Task: estimate the PET-OMAD-S (machine-learned potential) result for GaInAsBi [R3m].
Answer: elastic stiffness constant C44 17.42 GPa, Poisson's ratio νH in the Hill approximation 0.306, aggregate compressional wave velocity VP 3.336 km/s, transverse wave speed cT in a polycrystalline solid 1.764 km/s and elastic-constant Debye temperature TD 189.2 K

Q: What does PBEsol give for Sr2HfSnO6 [C2/m]?
A: The unit-cell parameter a is 9.916 Å, the cell parameter along the b axis is 5.738 Å, the unit cell dimension c is 5.766 Å, the theoretical density is 7.068 g/cm³, the average nearest-neighbor distance is 2.148 Å and the interaxial angle β in the conventional cell is 125.5 degrees.

Measurements on Cs2ZrCl6 (Fm-3m) find a volume of 31.50 Å³/atom (diffraction).
Q: What does revTPSS give for cesium zirconium chloride (Cs2ZrCl6) [Fm-3m]?
A: The average volume per atom is 33.5 Å³/atom.

Q: What does GFN1-xTB (tight binding) give for W4SSe7 [P3m1] (-2% axial strain in the [11-20] direction)?
A: The average volume per atom is 18.3 Å³/atom.